First-principles data

We ran GGA-PBE on the lanthanum bismuth iron oxide LaBiFe₂O₆ in R3 (biaxial ε∥ = -4.5%, (112̄0) plane) and found that its lattice constant c is 13.17 Å, its density is 7.759 g/cm3, its mean nearest-neighbour distance is 2.023 Å, its shortest O–X distance (X in the first shell) is 1.911 Å, its longest O bond length in the first coordination shell is 2.143 Å and its out-of-plane strain normal to (112̄0) is 3.780 %. When Si3CGe2 in P3m1 (-1% biaxial strain in the (10-10) plane) is calculated with GGA-PBEsol, the lattice constant c is 8.989 Å, the density is 3.910 g/cm3, the mean nearest-neighbour distance is 2.136 Å, the shortest Ge–X distance (X in the first shell) is 2.292 Å, the longest Ge bond length in the first coordination shell is 2.358 Å and the out-of-plane strain normal to (101̄0) is 0.768 %. We ran GGA-PBEsol on the yttrium aluminum oxide Y₃AlO₆ in R3 (under uniaxial strain of -2.4% in the [112̄0] direction) and found that its lattice constant c is 14.29 Å, its density is 5.214 g/cm3, its mean nearest-neighbour distance is 2.021 Å, its shortest Y–X distance (X in the first shell) is 2.150 Å, its longest Y bond length in the first coordination shell is 2.389 Å and its ⟨ε⊥⟩ is 0.929 %. When BSb in P63/mmc is calculated with rev-vdW-DF2 (remark: doubtful), the lattice constant c is 7.729 Å. We ran DFT-LDA on NbWO4 in I-4m2 (+1.5% uniaxial strain along [100]) and found that its lattice constant c is 8.319 Å, its density is 8.684 g/cm3, its mean nearest-neighbour distance is 1.973 Å, its shortest O–X distance (X in the first shell) is 1.962 Å, its longest O bond length in the first coordination shell is 2.121 Å and its ⟨ε⊥⟩ is -0.166 %. When intermetallic Ni₂MnGa in I4/mmm (under uniaxial strain of +1.5% in the [100] direction) is calculated with GGA-PBEsol, the lattice constant c is 6.589 Å, the density is 8.629 g/cm3, the mean nearest-neighbour distance is 2.488 Å, the shortest Ni–X distance (X in the first shell) is 2.487 Å, the longest Ni bond length in the first coordination shell is 2.659 Å and the ⟨ε⊥⟩ is -0.525 %. Measurements on unstrained Ni2MnGa (L21, Fm-3m) find a density of 8.13 g/cm³ (powder, X-ray density from cell 5.825 A, X-ray diffraction). Measurements on unstrained Ni2MnGa (non-modulated tetragonal martensite, I4/mmm) find a = 3.852, c = 6.58 Å. We ran GGA-PBE on the barium lead titanium oxide BaPbTi₂O₆ in I4mm (remark: doubtful) and found that its lattice constant c is 9.287 Å. We ran r2SCAN meta-GGA on hexagonal tungsten disilicide in P6₂22 (biaxial ε∥ = +1.5%, (101̄0) plane) and found that its lattice constant c is 6.711 Å, its density is 9.724 g/cm3, its mean nearest-neighbour distance is 2.590 Å, its shortest W–X distance (X in the first shell) is 2.600 Å, its longest W bond length in the first coordination shell is 2.695 Å and its out-of-plane strain normal to (101̄0) is -0.693 %. In the lab, unstrained WSi2 (CrSi2 type (C40), P6222) shows a density of 10.12 g/cm³ (X-ray density). In the lab, unstrained WSi2 (CrSi2 type, hexagonal, P6222) shows a = 4.614, c = 6.414 Å (300 K). We ran r2SCAN meta-GGA on manganese orthotellurate in R3̄ (biaxial ε∥ = -0.75%, (112̄0) plane) (remark: not the ground state) and found that its lattice constant c is 10.59 Å, its density is 5.374 g/cm3, its mean nearest-neighbour distance is 1.978 Å, its shortest Mn–X distance (X in the first shell) is 2.085 Å, its longest Mn bond length in the first coordination shell is 2.377 Å and its out-of-plane strain normal to (112̄0) is 0.707 %. Measurements on unstrained Mn3TeO6 (Mg3TeO6 type, R-3) find a density of 5.19 g/cm³ (pycnometry). Measurements on unstrained Mn3TeO6 (trigonal corundum-related, Mg3TeO6 type, R-3) find a = 8.868, c = 10.673 Å (300 K, powder diffraction). We ran GGA-PBE on the hafnium tantalum carbide HfTaC₂ in R3̄m (under uniaxial strain of +2.4% in the [11̄00] direction) and found that its lattice constant c is 15.73 Å, its density is 13.29 g/cm3, its mean nearest-neighbour distance is 2.265 Å, its shortest Hf–X distance (X in the first shell) is 2.308 Å, its longest Hf bond length in the first coordination shell is 2.333 Å and its ⟨ε⊥⟩ is -0.500 %. Measurements on unstrained Ta0.5Hf0.5C (alloy, rock salt, Fm-3m) find a density of 13.6 g/cm³ (X-ray diffraction). We ran GGA-PBE on the hafnium titanium molybdenum nitride Hf₂TiMoN₄ in R3m (biaxial ε∥ = +2.25%, (112̄0) plane) and found that its lattice constant c is 31.12 Å, its density is 10.43 g/cm3, its mean nearest-neighbour distance is 2.198 Å, its shortest Mo–X distance (X in the first shell) is 2.205 Å, its longest Mo bond length in the first coordination shell is 2.283 Å and its out-of-plane strain normal to (112̄0) is -1.717 %. We ran GGA-PBE on the yttrium indium gallium oxide YIn₂GaO₆ in R3 (under uniaxial strain of +2% in the [11̄00] direction) and found that its lattice constant c is 14.49 Å, its density is 6.295 g/cm3, its mean nearest-neighbour distance is 2.081 Å, its shortest Ga–X distance (X in the first shell) is 1.968 Å, its longest Ga bond length in the first coordination shell is 2.180 Å and its ⟨ε⊥⟩ is -0.699 %.